Computed values

Formula; Symmetry; Case; Functional; Result; experiment
PbMg39O40; P-1; -; HSE06; bandgap calculated with spin–orbit coupling (SOC) 4.05 eV; -
Ca6HgSn2Te9; P-31m; -; HSE06; bandgap calculated with spin–orbit coupling (SOC) 0.68 eV; -
β-gallium selenide; P6_3/mmc; temperature: 300, carriers: holes, doping: 19; r2SCAN's bands with HSE06's correction to the gap (with spin-orbit coupling); bandgap calculated with spin–orbit coupling (SOC) 1.65 eV; band gap = 2.0 eV
Mg35Mn4GeO40; Cm; -; r2SCAN+U; bandgap calculated with spin–orbit coupling (SOC) 2.96 eV; -
Sr16PdSn7O32; P2/m; -; r2SCANh; "bandgap calculated with spin–orbit coupling (SOC) 3.28 eV; D_calc 5.80 g/cm^3; formation energy with respect to competing phases 8 meV per atom"; -
Cu16In8Al7ReS32; P-4; -; HSE06; "bandgap calculated with spin–orbit coupling (SOC) 1.37 eV; D_calc 4.31 g/cm^3; formation energy with respect to competing phases 39 meV per atom"; -
IrTa7Nb7ReO40; P1; -; r2SCANh; "bandgap calculated with spin–orbit coupling (SOC) 0.95 eV; D_calc 5.00 g/cm^3; formation energy with respect to competing phases 113 meV per atom"; -
Ba24AuIn16P31; P1; -; r2SCAN; bandgap calculated with spin–orbit coupling (SOC) 0.88 eV; -
PbZn16Sn7O32; C2/m; -; r2SCANh; "bandgap calculated with spin–orbit coupling (SOC) 2.33 eV; D_calc 6.66 g/cm^3; formation energy with respect to competing phases 20 meV per atom"; -
AlW3Te6; Imm2; -; HSE06; bandgap calculated with spin–orbit coupling (SOC) 1.07 eV; -
Ba16Al8SnSb7S39Cl; Cm; -; HSEsol; "bandgap calculated with spin–orbit coupling (SOC) 1.96 eV; D_calc 4.09 g/cm^3; formation energy with respect to competing phases 15 meV per atom"; -
OsW7Sb16O48; P1; -; r2SCANh; "bandgap calculated with spin–orbit coupling (SOC) 1.64 eV; D_calc 6.85 g/cm^3; formation energy with respect to competing phases 29 meV per atom"; -
Cd15PbGe8Si8P32; P-4; -; r2SCANh; bandgap calculated with spin–orbit coupling (SOC) 1.01 eV; -
Li3La8CuNb4O24; P-1; -; HSE06; bandgap calculated with spin–orbit coupling (SOC) 2.30 eV; -
Zn8Be8Ge15WN32; P-4; -; B3LYP; "bandgap calculated with spin–orbit coupling (SOC) 1.22 eV; D_calc 5.67 g/cm^3; formation energy with respect to competing phases 87 meV per atom"; -
TiSn7O16; Immm; -; HSE06; bandgap calculated with spin–orbit coupling (SOC) 3.39 eV; -